Computed values

crystal  space group  method  remark  result
CaWO4  I41/a  PBEsol ΔSCF, scaled to measurement  -  estimated energy of the first Ce³⁺ 4f–5d absorption band 3.35 eV
(041) AlMg11Ca surface  C2/m  DFT (r2SCAN)  -  surface formation energy 0.77 J/m2
Sr6CaZrB6O18  R-3  DFT (r2SCAN)  -  magnetic moment 0.00 Bohr magnetons per atom
CrB-type AlHf  -  r²SCAN+rVV10  -  elongation of the Wulff polyhedron 1.01; flatness of the equilibrium crystal shape 1.035; fraction of the Wulff shape covered by the predominant {hkl} family 38 %; mean surface energy of the equilibrium morphology 2.13 J/m2; energy of formation of a 5 nm nanocrystal -0.139 eV atom⁻¹; degree of sphericity of the equilibrium crystal habit 0.95
AgGdBaTe3  Cmcm  DFT (r2SCAN)  the magnetic order is undecided  magnetic moment 0.00 Bohr magnetons per atom
GaSrLiN2  P2_1/c  DFT (r2SCAN)  -  magnetic moment 0.00 Bohr magnetons per atom
VPt3C32S16F48  P-1  hybrid DFT (HSE06)  -  computed energy band gap 0.87 eV
MoScB4  Immm  DFT (r2SCAN)  -  B0 256 GPa